DFT results

InGa<sub>2</sub>Al<sub>2</sub>P<sub>5</sub> [#160], (11-20) in-plane biaxial strain of +3%, no out-of-plane cell relaxation | DFT (PBEsol) | calculated electronic band gap: 0.8 eV
GaN | PBE0@PBE | calculated electronic band gap: 3.8 eV; vs observed: band gap = 3.4 eV (2H)
scheelite-type ThGeO<sub>4</sub>, under biaxial strain of -0.75% in the (001) plane | DFT (r2SCAN) | calculated electronic band gap: 4.9 eV
Pb<sub>2</sub>ZrTiO<sub>6</sub> [#107] | DFT (PBE) | calculated electronic band gap: 2.3 eV
spinel ZnGa<sub>2</sub>O<sub>4</sub> [#227] | WC | calculated electronic band gap: 2.5 eV
beta-MgCl<sub>2</sub> [#164], (0001) in-plane biaxial strain of +1.5%, no out-of-plane cell relaxation | GW (G0W0 from PBE) | calculated electronic band gap: 7.9 eV; vs observed: unstrained MgCl2 (R-3m): band gap = 7.5 eV (estimated from Cl K X-ray emission and absorption spectra)
As<sub>2</sub>Sb<sub>2</sub>S<sub>3</sub>Te<sub>3</sub>, freestanding sheet | HSEsol | calculated electronic band gap: 0.6 eV
RuCoB<sub>2</sub> [#119] | DFT (PBE) | calculated electronic band gap: 0.0 eV
t-HfO<sub>2</sub>, -1.2% [001] uniaxial strain | HSE06@PBE | calculated electronic band gap: 6.4 eV; vs observed: unstrained HfO2 (monoclinic, P21/c): band gap = 5.7 eV
In<sub>7</sub>PAs<sub>6</sub> [#146], (11-20) in-plane biaxial strain of +3%, no out-of-plane cell relaxation | WC | calculated electronic band gap: 0.0 eV
ScZr2TaO8 [I-4] | hybrid DFT (HSE06) | calculated electronic band gap: 5.2 eV
ReSSe [#164], under biaxial strain of +2% in the (0001) plane | DFT (LDA) | calculated electronic band gap: 0.0 eV; vs observed: unstrained ReSSe (alloy, P-1): optical gap = 1.39 eV (exciton peak in optical absorption)
GaAlO<sub>3</sub> [#8], under biaxial strain of +3% in the (100) plane | PBE0@PBE | calculated electronic band gap: 5.5 eV; vs observed: GaAlO3 (alloy, R-3c): band gap = 6.45 eV (film, XPS energy-loss onset)
CrI3, sheet, +0.75% biaxial strain in its plane | DFT (PBE) | calculated electronic band gap: 1.3 eV
corundum-type In2O3 [R-3c] | mBJ | calculated electronic band gap: 3.2 eV; vs observed: optical gap = 3.7 eV (corundum (α))
ordered Sn<sub>0.5</sub>Si<sub>0.5</sub>O<sub>2</sub> [#4] | optB86b-vdW | calculated electronic band gap: 3.1 eV
Sn<sub>3</sub>SSe<sub>5</sub> [#146], under biaxial strain of -0.75% in the (0001) plane | LAK | calculated electronic band gap: 1.1 eV; vs observed: unstrained Sn3SSe5 (alloy, P-3m1): optical gap = 1.41 eV (300 K, piezoreflectance)
CuZn<sub>2</sub>O<sub>3</sub> [#156] | DFT (LDA) | calculated electronic band gap: 0.0 eV
tetragonal PbTiO<sub>3</sub>, (100) in-plane biaxial strain of +2.4%, no out-of-plane cell relaxation | DFT (LDA) | calculated electronic band gap: 2.0 eV
TiSTe [#186], in the unit cell of MoSTe | HSEsol | calculated electronic band gap: 0.0 eV
GeSc<sub>2</sub>Te<sub>4</sub> [#119] | DFT (PBEsol) | calculated electronic band gap: 0.2 eV
ordered Si<sub>0.5</sub>Ge<sub>0.5</sub> [#6], +1.6% [010] uniaxial strain | PW91 | calculated electronic band gap: 0.2 eV; vs observed: Si0.5Ge0.5 (alloy, amorphous): optical gap = 1.45 eV (film, hydrogenated a-Si,Ge:H, about 50 at.% Ge, glow discharge, Tauc plot)
zincblende AlP [#216], applied [110]–[001] shear of +1.5% | GW (G0W0 from PBE) | calculated electronic band gap: 2.3 eV; vs observed: unstrained AlP (F-43m): band gap = 2.52 eV (0 K, indirect)
ZrO<sub>2</sub> [#60] | HSE06@PBE | calculated electronic band gap: 6.3 eV; vs observed: ZrO2 (phase not stated): band gap = 5.8 eV (indirect)
IrCo<sub>3</sub> [#221], in the unit cell of TiCo<sub>3</sub> | DFT (PBE) | calculated electronic band gap: 0.0 eV
Sb<sub>2</sub>SSeI<sub>2</sub> [#31] | HSE06@PBE | calculated electronic band gap: 2.1 eV
Mg<sub>5</sub>Zn<sub>2</sub>O<sub>7</sub> [#71] | DFT (r2SCAN) | calculated electronic band gap: 3.3 eV
Hf<sub>2</sub>N<sub>2</sub>O [#11] | WC | calculated electronic band gap: 1.2 eV
W<sub>2</sub>Mo<sub>2</sub>S<sub>5</sub>Se<sub>3</sub> [#8], applied [001]–[010] shear of +6.75% | GFN1-xTB (tight binding) | calculated electronic band gap: 1.4 eV
ordered Mg<sub>0.5</sub>Zn<sub>0.5</sub>O [#166], +2% [1-100] uniaxial strain | HSE06@PBE | calculated electronic band gap: 4.3 eV; vs observed: Mg0.5Zn0.5O (alloy, P63mc): band gap = 4.5 eV (film)
ordered Zr<sub>0.25</sub>Ti<sub>0.75</sub>O<sub>2</sub> [#12], under 12 GPa | GW (G0W0 from PBE) | calculated electronic band gap: 3.6 eV
InAlMgO<sub>4</sub> [#160] | hybrid DFT (HSE06) | calculated electronic band gap: 4.1 eV